At the r2SCAN+rVV10 level, In3Al5P6Sb2 (R3m, #160) shows a density of electronic states g(E) within roughly 0.4 eV on either side of the Fermi level of 0.062 states/eV per atom. According to optB86b-vdW, LaMn2Ge2N (Cmmm, #65) has a density of electronic states g(E) within roughly 0.4 eV on either side of the Fermi level of 0.690 states/eV per atom and a largest local magnetic moment (spin contribution) of 2.147 μ_B. According to r²SCAN, Nb2CoIr3 (C2/m, #12) has a density of electronic states g(E) within roughly 0.4 eV on either side of the Fermi level of 1.037 states/eV per atom, a spin polarisation of the electronic states near the Fermi level of -9.30 % and a largest local magnetic moment (spin contribution) of 1.651 μ_B. At the LDA level, SnGeSi4 (P3m1, #156) (+0.8% uniaxial strain along [0001]) shows a density of electronic states g(E) within roughly 0.4 eV on either side of the Fermi level of 0.087 states/eV per atom, an E_strained − E_unstrained of 0.702 meV per atom and a σ_uniaxial (tensile > 0) of 1.256 GPa. According to HSE06, Sn4Ge3Pb3 (R3m, #160) has a density of electronic states g(E) within roughly 0.4 eV on either side of the Fermi level of 0.110 states/eV per atom. At the LDA level, Ni2AgAl3 (P2/m, #10) shows a density of electronic states g(E) within roughly 0.4 eV on either side of the Fermi level of 0.318 states/eV per atom. At the PBEsol level, Ti4Bi2Sb5As (Amm2, #38) shows a density of electronic states g(E) within roughly 0.4 eV on either side of the Fermi level of 0.457 states/eV per atom. At the r²SCAN level, MnRu2Sb (R-3m, #166) shows a density of electronic states g(E) within roughly 0.4 eV on either side of the Fermi level of 0.407 states/eV per atom, a highest Gamma-point phonon wavenumber of the calculated cell of 232.5 cm^-1 and a largest local magnetic moment (spin contribution) of 3.932 μ_B. Experimentally, MnRu2Sb (Fm-3m) has an ordered moment of 4.4 μB (for Mn, neutron diffraction). At the LDA level, V3Cr7W2 (Immm) shows a density of electronic states g(E) within roughly 0.4 eV on either side of the Fermi level of 0.645 states/eV per atom. At the r²SCAN level, CrNiP (P-62m, #189) shows a density of electronic states g(E) within roughly 0.4 eV on either side of the Fermi level of 0.435 states/eV per atom, a spin polarisation of the electronic states near the Fermi level of 31.35 %, a highest Gamma-point phonon wavenumber of the calculated cell of 379.5 cm^-1 and a largest local magnetic moment (spin contribution) of 3.021 μ_B. According to r2SCAN+SOC, 9R-barium ruthenium trioxide (+3.6% shear strain between [1-100] and [11-20]) has a density of electronic states g(E) within roughly 0.4 eV on either side of the Fermi level of 0.579 states/eV per atom. According to r2SCAN+SOC, C3Si4Ge7 (R3m) has a density of electronic states g(E) within roughly 0.4 eV on either side of the Fermi level of 0.064 states/eV per atom. At the r²SCAN level, ZrNbN2 (P-6) shows a density of electronic states g(E) within roughly 0.4 eV on either side of the Fermi level of 0.409 states/eV per atom. According to OFR2, Cs4Mg2Pb2As3P (Fmm2, #42) (on the lattice of Cs4Mg2Cd2As3P) has a density of electronic states g(E) within roughly 0.4 eV on either side of the Fermi level of 0.207 states/eV per atom. According to HSE06, PdCdAu2 (F222, #22) has a density of electronic states g(E) within roughly 0.4 eV on either side of the Fermi level of 0.225 states/eV per atom, a highest Gamma-point phonon wavenumber of the calculated cell of 162.8 cm^-1 and an excess enthalpy over a mechanical mixture of I4/mmm PdAu3 and I4/mmm PdCd3 of -135.0 meV per atom. According to r²SCAN, ordered Sn0.5Ge0.5 (P-6m2, #187) has a density of electronic states g(E) within roughly 0.4 eV on either side of the Fermi level of 0.055 states/eV per atom. At the LDA level, Ca3As2P (P-62m, #189) shows a density of electronic states g(E) within roughly 0.4 eV on either side of the Fermi level of 0.132 states/eV per atom. According to HSE06, Co2Ni3Ru3 (Immm, #71) has a density of electronic states g(E) within roughly 0.4 eV on either side of the Fermi level of 0.429 states/eV per atom, a spin polarisation of the electronic states near the Fermi level of -41.26 % and a largest local magnetic moment (spin contribution) of 2.157 μ_B. According to GAM, HfZr5In3N3 (Cm, #8) has a density of electronic states g(E) within roughly 0.4 eV on either side of the Fermi level of 0.401 states/eV per atom. According to r²SCAN, Ba3PtAu2As3 (R32) has a density of electronic states g(E) within roughly 0.4 eV on either side of the Fermi level of 0.233 states/eV per atom, a highest Gamma-point phonon wavenumber of the calculated cell of 199.5 cm^-1 and an excess enthalpy over a mechanical mixture of P-6m2 BaAuAs and P-6m2 BaPtAs of -10.98 meV per atom. According to PBEsol, PdPt3Ge4 (Pm, #6) has a density of electronic states g(E) within roughly 0.4 eV on either side of the Fermi level of 0.280 states/eV per atom, a G_VRH of 61.37 GPa, a Young's modulus E in the Hill approximation of 163.3 GPa, a highest Gamma-point phonon wavenumber of the calculated cell of 250.4 cm^-1, an excess enthalpy over a mechanical mixture of Pnma PtGe and Pnma PdGe of -8.264 meV per atom and a ν_VRH of 0.331. According to rVV10, TiW2MoS2Se6 (Pmm2, #25) has a density of electronic states g(E) within roughly 0.4 eV on either side of the Fermi level of 0.401 states/eV per atom, a G_VRH of 29.35 GPa, a Young's modulus E in the Hill approximation of 73.77 GPa, a highest Gamma-point phonon wavenumber of the calculated cell of 365.6 cm^-1, an excess enthalpy over a mechanical mixture of Pmm2 W3MoS2Se6 and Pmm2 Ti3MoS2Se6 of 15.78 meV per atom and a ν_VRH of 0.257. According to LAK, BaSrMg4Ag6 (P6/mmm, #191) (+4.5% biaxial strain in the (10-10) plane) has a density of electronic states g(E) within roughly 0.4 eV on either side of the Fermi level of 0.440 states/eV per atom. At the PBEsol level, Hf2C (Fd-3m, #227) shows a density of electronic states g(E) within roughly 0.4 eV on either side of the Fermi level of 0.383 states/eV per atom, a G_VRH of 86.62 GPa, a Young's modulus E in the Hill approximation of 219.3 GPa, an elastic constant C11 of 228.7 GPa, an elastic constant C12 of 120.1 GPa and an elastic constant C44 of 118.5 GPa.